Calculated properties

* monoclinic WAl4 (#8), under uniaxial strain of +1% in the [001] direction, other dimensions fixed: r2SCAN average nearest-neighbor distance 2.613 angstrom, shortest Al nearest-neighbour distance 2.544 angstrom, maximum distance from Al to its first-shell neighbors 3.350 angstrom
* tetragonal niobium arsenide (NbAs) (#109): PET-OMat-S (machine-learned potential) (remark: without LO-TO splitting) maximum zone-center phonon frequency (no LO-TO splitting) 269 cm-1 [measured: highest zone-centre phonon = 275 cm⁻¹ (body-centred tetragonal, non-centrosymmetric (C4v), single crystal, 300 K, Raman spectroscopy)]
* NiMn (P4/mmm): PBEsol (remark: doubtful) electronic DOS in a window of about ±0.4 eV centered on the Fermi energy 0.943 states/eV per atom
* fluorite-type cobalt disilicide (#225), -3% (001) biaxial strain: SevenNet-0 (machine-learned potential) (remark: without LO-TO splitting) maximum zone-center phonon frequency (no LO-TO splitting) 337 cm-1
* IrSn4 (Ccce): PBE volumetric mass density 9.276 g/cm³, average nearest-neighbor distance 2.784 angstrom, a 6.425 angstrom, length of lattice vector b 11.68 angstrom, lattice constant c 6.368 angstrom, ⟨d⟩ from the Ir site to its 8 NNs 2.787 angstrom
* hexagonal Ba3LuV2O9 (#194): r2SCAN highest spin magnetic moment among all atomic sites 0.450 μ_B
* tetragonal NbWNiSi6 (#107): PBEsol electronic DOS in a window of about ±0.2 eV centered on the Fermi energy 0.227 states/eV per atom
* MnCoS2 (R-3m), +1% uniaxial strain along [0001]: PBEsol average volume per atom 13.5 Å³/atom